Simulation summary

When PbHfO3 (perovskite, Pbam) is measured, the band gap is 3.4 eV (optical measurement). Calculations on lead hafnium oxide [R3c] with r²SCAN with spin-orbit coupling yield a bandgap computed using r2SCAN with SOC of 3.18 eV. With r²SCAN with spin-orbit coupling, we obtain for Cu3TaTe4 [P-43m] a bandgap computed using r2SCAN with SOC of 1.18 eV. With r²SCAN with spin-orbit coupling, we obtain for Cu₂GeI₄ [C2/m] a bandgap computed using r2SCAN with SOC of 2.02 eV.